formula, symmetry, case, theory, volume [Å³/atom], expt.
hexagonal ScRu6P4, P-6m2, -, r²SCAN, 13.6, -
cubic CdO2, -, "(110) biaxial strain, ε = -3.6%", r²SCANh+SOC, 12.0, -
monoclinic InAl3As2SbP, Pm, -, HISS, 24.8, -
tetragonal LaCuZnGe2, I-4m2, -, PBEsol, 18.3, -
CaScGe2, Amm2, -, r²SCAN, 21.6, -
orthorhombic InAu2Bi, Pmmn, -, r²SCAN, 24.0, -
cubic Ba2LaAsO6, Fm-3m, -, PET-OMat-S (machine-learned potential), 15.3, -
rhombohedral AuIrS2, R-3m, -, r²SCAN, 19.3, -
tetragonal In2Ga2BAs5, I-4m2, -, r²SCAN, 22.9, -
trigonal KScTe2, P-3m1, -, PET-OMAD-S (machine-learned potential), 31.5, -
tetragonal W2Pt3, I4/mmm, -, OFR2, 15.2, -
tetragonal TiPtRhZn, I-4m2, -, PBEsol, 14.0, -
trigonal Ta2Ti3VC3, P3m1, -, HSE06, 12.8, -
tetragonal HfIrGa5, P4/mmm, -, BEEF-vdW, 17.6, -
ZrW2S5Se, Cm, at 3 GPa, rVV10, 19.5, -
tetragonal RbCl2, I4/mmm, -, r²SCAN+D3(BJ)-ATM, 34.0, -
PtS, P42/mmc, -3% biaxial strain in the (100) plane, PBEsol, 17.7, unstrained PtS (P42/mmc): volume = 18.36 Å³/atom (diffraction)
1T-NbTe2, P-3m1, +2.25% uniaxial strain along [11-20], r²SCAN+D3(BJ), 27.2, unstrained NbTe2 (C2/m): volume = 26.20 Å³/atom (diffraction)
Y3AlC, Pm-3m, -, AM05, 22.7, -
orthorhombic Zr3WSi2, Fmm2, -, TM, 17.5, -
Co3InC, Pm-3m, -, PBEsol, 10.8, -
monoclinic GaAl5P5As, Cm, "(001) biaxial strain, ε = -2%", PBEsol, 20.2, -
hexagonal Hf4AsN2S, P-6m2, -, optB88-vdW, 14.9, -
Ta3NbC2Se4, Cm, -, rVV10, 17.9, -